Measurements on bulk AlSb (zincblende, F-43m) find a smallest direct gap of 2.22 eV (298 K, electroreflectance). With DFT (r2SCAN), we obtain for the (110) surface of B3 AlSb (17.6 Å thin film) a calculated minimum direct energy gap of 1.547 eV.
With DFT-PBEsol, we obtain for the (100) surface of tetragonal ordered In0.8Ga0.2P0.2As0.8 [I-4m2, tetragonal] (8.4 Å thin film) a calculated minimum direct energy gap of 0.877 eV.
Measurements on In2Se4Zn (I-42m) find a band gap of 2.0 eV (film, 295 K, optical absorption). Calculations on the (101) surface of defect stannite In2Se4Zn [I-42m, tetragonal] (5.2 Å thin film) with HSE06@PBE yield a calculated minimum direct energy gap of 2.447 eV.
As measured, As2GeZn (I-42d) has a band gap of 1.15 eV. Calculations on chalcopyrite As2GeZn [I-42d, tetragonal] with DFT-PBE yield a calculated minimum direct energy gap of 0.381 eV.